DFT results

With r2SCAN, we obtain for CsGaH4 (space group F-43m) a unit-cell edge length a of 7.891 Å, a crystallographic density Dx of 2.793 g/cc and a mean nearest-neighbor separation of 1.870 Å.

With HSE06+D3, we obtain for beta-CuI (space group P-3m1) a unit-cell edge length a of 4.192 Å, a crystallographic density Dx of 5.634 g/cc and a mean nearest-neighbor separation of 2.626 Å. Measurements on CuI (P-3m1) find a = 4.15 Å (nanostructure, high-resolution TEM and selected-area electron diffraction). Measurements on CuI (marshite, F-43m) find a density of 5.62 g/cm³ (298 K).